DFT results

Calculations on MgNi$_2$Ga (#123) with WC yield a volume of 13 Å³/atom.
Calculations on BaAl2Te4 (I422) with r2SCAN yield a volume of 36 Å³/atom. Measurements on BaAl2Te4 (P4/nbm) find a volume of 34.77 Å³/atom (diffraction).